In experiments on C30H15IN9 (P1) at ambient pressure, the volume is 12.37 Å³/atom (298 K, diffraction).
Task: estimate the vdW-DF2 result for C30H15IN9 (space group P1) (at 1 GPa) (remark: doubtful: the cell isn't fully relaxed).
Answer: volume per atom 12 Å3/atom

As measured, BaB6 (Pm-3m) has a Debye temperature of 824 K.
Task: estimate the DFT (r2SCAN) result for barium boride (BaB6) (space group Pm-3m).
Answer: longitudinal acoustic velocity (polycrystalline average) 8.802 km/s, vt (polycrystal) 5.670 km/s and Debye temperature from elastic constants 830.7 K